Hf$_2$SnO (Fdd2, No. 43) | HSE06 | calculated band gap 0.00 eV
CdCoC$_4$N$_4$Se$_4$ (I$\bar{4}$, No. 82) | HSE06 | calculated band gap 3.42 eV
CoNi$_5$In$_2$ (I4/mmm, No. 139) | HISS (remark: doubtful: the cell isn't fully relaxed) | calculated band gap 0.00 eV
Sr$_8$Te$_3$SeH$_8$ (C2/m, No. 12) | DD-r²SCANH | calculated band gap 3.06 eV
HfTiSe4 (C2) | r2SCAN (remark: doubtful: the cells may differ in a second way, such as a distortion that only some of them made, so their differences needn't come from the stated change) | calculated band gap 0.25 eV
Zr$_2$Au$_4$Cd$_3$ (P$\bar{3}$m1, No. 164) | LDA | calculated band gap 0.00 eV
Sr5Bi2OTe (P4/mmm), on the lattice of Sr5Bi2OSe | TASK | calculated band gap 1.94 eV
Ti$_3$S (P6$_3$22, No. 182), using the Zr$_3$S cell parameters | HISS+SOC | calculated band gap 0.00 eV [observed: unstrained Ti3S (phase not stated): band gap = 0 eV (metallic, no gap)]
h-iron(II,III) oxide (Cmcm, No. 63) | r2SCAN (remark: not the ground state) | calculated band gap 0.00 eV
TiCl2 (Fmm2) | DD-RSH-CAM | calculated band gap 1.25 eV
C52H32N6 (P-1) | DD-RSH-CAM | calculated band gap 3.75 eV
ScSiSe3 (P-31m), on the lattice of ScSiTe3 | DD-PBE0 | calculated band gap 2.39 eV
S (P3221), +3% biaxial strain in the (11-20) plane | B3LYP | calculated band gap 3.35 eV [observed: unstrained S (Fddd): band gap = 2.6 eV (300 K)]
tristrontium aluminate (Sr$_3$Al$_2$O$_6$) (I4/mmm, No. 139), biaxial ε$_∥$ = +2.4%, (100) plane | revPBE0 | calculated band gap 4.27 eV [observed: unstrained Sr3Al2O6 (Pa-3): band gap = 6.3 eV]
HfRhIn$_5$ (P4/mmm, No. 123) | LDA | calculated band gap 0.00 eV
CsHAs$_2$MoO$_9$ (P2$_1$/c, No. 14) | DD-r²SCANH+SOC | calculated band gap 6.68 eV
Ti$_3$MoSi$_2$ (P$\bar{3}$m1, No. 164) | r2SCAN | calculated band gap 0.00 eV
Zn$_2$ScPN$_4$ (I$\bar{4}$, No. 82), using the Zn$_2$GaPN$_4$ cell parameters | RS-DDH | calculated band gap 3.39 eV
Föppl-structure lithium peroxide, -4.5% biaxial strain parallel to (10$\bar{1}$0), zero out-of-plane strain | GW (G0W0 from HSE06) | calculated band gap 7.02 eV [observed: unstrained LiO (P63/mmc): optical gap = 3.0 eV (powder, 295 K, UV/Vis diffuse reflectance)]
HfAlGe (Cmcm, No. 63) | vdW-DF-cx | calculated band gap 0.00 eV
KGaBr$_6$ (P1, No. 1), -3% [001] uniaxial strain | MVS | calculated band gap 2.61 eV
Ti3Sn (Cmcm), +1.12% shear strain between [100] and [010] | HSE06 | calculated band gap 0.00 eV